crystal	symmetry	case	theory	result	lab value
Cr4Mo3	C2/m	-	DFT-PBEsol	N(E) within ~0.2 eV of E_F 0.751 states/eV per atom	-
PtS₃TeW	P3m1	-	DFT (LDA)	N(E) within ~0.2 eV of E_F 0.457 states/eV per atom	-
AlTaTi₂	P4/mmm	-	mBEEF	N(E) within ~0.2 eV of E_F 0.976 states/eV per atom; Fermi-surface average of v_F 3.612 10⁵ m/s	-
AlB2-type chromium diboride	P6/mmm	+1.5% (0001) biaxial strain	LDA (VWN)	N(E) within ~0.2 eV of E_F 0.856 states/eV per atom; Fermi-surface average of v_F 2.807 10⁵ m/s; spin polarization P close to the Fermi level 17.50 %; largest local spin magnetic moment μ_spin 0.138 Bohr magnetons	CrB2 (P6/mmm): ordered moment = 0.5 μB (for Cr, in a cycloidal order, by neutron scattering, on a very thin sample)
Co₃FeSc₂	R3̄m	+0.8% (0001) biaxial strain	TASK	N(E) within ~0.2 eV of E_F 0.637 states/eV per atom; spin polarization P close to the Fermi level -59.52 %; largest local spin magnetic moment μ_spin 2.663 Bohr magnetons	-
FeP₂Ru	P2₁/m	-0.5% (001) biaxial strain	r2SCAN-L	N(E) within ~0.2 eV of E_F 0.339 states/eV per atom; spin polarization P close to the Fermi level -24.40 %; largest local spin magnetic moment μ_spin 0.456 Bohr magnetons	-
FeNiPtTi	P4mm	-	WC	N(E) within ~0.2 eV of E_F 0.852 states/eV per atom; Fermi-surface average of v_F 2.885 10⁵ m/s; spin polarization P close to the Fermi level -65.43 %; largest local spin magnetic moment μ_spin 2.739 Bohr magnetons	-
AuGa₄PdTi₂	Amm2	lattice fixed to that of Sc₂PdAuGa₄	DFT-PBEsol	N(E) within ~0.2 eV of E_F 0.747 states/eV per atom	-
Co₂Ir₃Mo	P6̄m2	-	PBEsol+SOC	N(E) within ~0.2 eV of E_F 0.956 states/eV per atom; largest local spin magnetic moment μ_spin 1.647 Bohr magnetons; maximum on-site orbital magnetic moment (absolute value) 0.108 Bohr magnetons	-
SmPt2Zn2	P4/mmm	-	DFT (LDA)	N(E) within ~0.2 eV of E_F 3.339 states/eV per atom; spin polarization P close to the Fermi level 88.92 %; largest local spin magnetic moment μ_spin 5.523 Bohr magnetons	-
NbNiRu₂	P4/mmm	-1.2% (100) biaxial strain	DFT-r2SCAN	N(E) within ~0.2 eV of E_F 0.778 states/eV per atom; Fermi-surface average of v_F 4.514 10⁵ m/s; total energy per atom referenced to zero strain 5.586 meV/atom; mean in-plane stress σ_∥ (positive = tensile) -5.274 GPa	-
CN₃Ti₂Zr₂	R3m	-	DFT (LDA)	N(E) within ~0.2 eV of E_F 0.352 states/eV per atom	-